Volume: theory against experiment

alpha-Sr2P2O7: calculated: DFT-r2SCAN 14.44 Å³/atom; r2SCAN+rVV10 14.21 Å³/atom | lab: 14.34 Å³/atom (diffraction)
NaMg4V3O12 (I-42d): calculated: r2SCAN+U 11.31 Å³/atom; DFT-r2SCAN 11.31 Å³/atom | lab: 11.45 Å³/atom (diffraction)
KDyS2 (R-3m): calculated: rev-vdW-DF2 25.36 Å³/atom; DFT-HSE06 25.87 Å³/atom; DFT-r2SCAN 25.75 Å³/atom; DFT-PBE 26.32 Å³/atom; vdW-DF3-opt2 25.16 Å³/atom | lab: 25.68 Å³/atom (294 K, diffraction)
C6H6BClO2 (P21/c): calculated: r2SCAN+rVV10 10.89 Å³/atom | lab: 11.86 Å³/atom (133 K, diffraction)
C18H18N2 (P-1): calculated: r2SCAN+rVV10 9.02 Å³/atom | lab: 9.76 Å³/atom (200 K, diffraction)
Ba3Zr2S7 (P42/mnm): calculated: DFT (LDA) 25.27 Å³/atom; DFT-PBE 27.05 Å³/atom; DFT-PBEsol 25.94 Å³/atom; PBE0 26.7 Å³/atom; DFT-r2SCAN 26.94 Å³/atom | lab: 26.32 Å³/atom (153 K, diffraction)
SiF4 (I-43m): calculated: HSE06+D3 15.95 Å³/atom; DFT (LDA) 13.06 Å³/atom; vdW-DF3-opt2 15.21 Å³/atom; vdW-DF-cx 16.21 Å³/atom; DFT-r2SCAN 15.47 Å³/atom | lab: 15.83 Å³/atom (diffraction)
CdC4N2H10Cl4F6 (C2/c): calculated: r2SCAN+rVV10 11.92 Å³/atom | lab: 12.88 Å³/atom (293 K, diffraction)
NH4Eu(SO4)2 (P21/c): calculated: r2SCAN+rVV10 10.26 Å³/atom | lab: 10.51 Å³/atom (296 K, diffraction)
C30H46 (P-1): calculated: r2SCAN+rVV10 7.62 Å³/atom | lab: 7.95 Å³/atom (100 K, diffraction)
GeCN3H6I3 (P21/c): calculated: r2SCAN+rVV10 18.07 Å³/atom | lab: 18.71 Å³/atom (293 K, diffraction)
Na2WO2F4 (Pbcn): calculated: DFT-r2SCAN 13.79 Å³/atom | lab: 13.99 Å³/atom (diffraction)
TlHP2O7 (P21/c): calculated: DFT-r2SCAN 12.92 Å³/atom; r2SCAN+rVV10 12.65 Å³/atom | lab: 12.65 Å³/atom (295 K, diffraction)
Cs3MnF7 (P4/mbm): calculated: r2SCAN+U 19.7 Å³/atom; DFT-r2SCAN 19.68 Å³/atom; PBE+U 21.1 Å³/atom; HSEsol 19.28 Å³/atom; DFT-HSE06 20.55 Å³/atom | lab: 19.84 Å³/atom (diffraction)
C10H8F2O2 (P1): calculated: r2SCAN+rVV10 9.01 Å³/atom | lab: 9.74 Å³/atom (180 K, diffraction)
Li4Ba (P63/mmc): calculated: DFT-r2SCAN 30.8 Å³/atom | lab: 30.88 Å³/atom (293 K, diffraction)